Simulation summary

Calculations on Zn$_{7}$Rh (space group Fm$\bar{3}$m) with OFR2 yield a volume of 13 Å³ per atom. Calculations on Cs$_{2}$NaSbSe$_{4}$ (space group I$\bar{4}$2m) with vdW-DF3-opt1 yield a volume of 34 Å³ per atom. Calculations on SrCaCl$_{4}$ (space group P4/mmm) with mBEEF yield a volume of 28 Å³ per atom. Calculations on ZrAgZn$_{2}$ (space group Fm$\bar{3}$m) with PBEsol yield a volume of 16 Å³ per atom. Calculations on Au$_{4}$S$_{4}$I$_{3}$Br (space group P1) with r²SCAN+D3(BJ) yield a volume of 28 Å³ per atom. Calculations on zirconium ditelluride (ZrTe$_{2}$) (space group R$\bar{3}$m) ((0001)-plane biaxial strain: -1%) with rVV10 yield a volume of 32 Å³ per atom. Calculations on B2 ZrRu with PBEsol yield a volume of 17 Å³ per atom. In the lab, it shows a volume of 17.16 Å³/atom (diffraction). Calculations on zincblende SiGe (uniaxial strain ∥ [110]: +0.5%) with r2SCAN yield a volume of 21 Å³ per atom. With PET-MAD-S 1.6 (machine-learned potential), we obtain for V$_{4}$C$_{3}$ (space group Cmmm) a volume of 10 Å³ per atom. Calculations on Al$_{2}$InGaNSb$_{3}$ (space group Amm2) with PBEsol yield a volume of 27 Å³ per atom. Calculations on Ga$_{3}$AsS$_{2}$ (space group Immm) with SevenNet-0 (machine-learned potential) (remark: doubtful: it relaxed to a cell whose proportions differ from the given one's by over 8%) yield a volume of 19 Å³ per atom. Calculations on CeTaSbO (space group P4/nmm) with HSE06 yield a volume of 21 Å³ per atom. Calculations on PtPd2In (space group P4/mmm) with rev-vdW-DF2 yield a volume of 16 Å³ per atom. Calculations on PtCu (space group P6$_{3}$/mmc) with HSE12 yield a volume of 14 Å³ per atom. With PET-OMAD-S (machine-learned potential), we obtain for GaAlAs$_{2}$ (space group P2/m) a volume of 23 Å³ per atom. With AM05, we obtain for PdSnTe (space group F$\bar{4}$3m) a volume of 24 Å³ per atom. Calculations on In$_{7}$N$_{3}$Sb$_{4}$ (space group R3) (at p = 4 GPa) with HSE06 yield a volume of 23 Å³ per atom. Calculations on Sc$_{3}$CoNi$_{2}$ (space group P4/mmm) with PBEsol yield a volume of 15 Å³ per atom. Calculations on Ti$_{4}$Bi$_{2}$Sb$_{5}$As (space group Amm2) ((010)-plane biaxial strain: +1.2%) with HSEsol yield a volume of 21 Å³ per atom. With PET-OMat-S (machine-learned potential), we obtain for In$_{3}$TaS$_{4}$ (space group I$\bar{4}$3m) a volume of 29 Å³ per atom. With HSEsol, we obtain for CaCu2InS4 (space group I-42m) a volume of 19 Å³ per atom. With PBEsol, we obtain for K$_{3}$Ta$_{2}$AsO$_{9}$ (space group P$\bar{3}$m1) a volume of 12 Å³ per atom. Calculations on Na$_{2}$MgZnSbAs (space group Pmm2) with r2SCAN yield a volume of 24 Å³ per atom. Calculations on Cu$_{6}$As$_{2}$O$_{6}$SeS (space group R3) with PBEsol yield a volume of 17 Å³ per atom.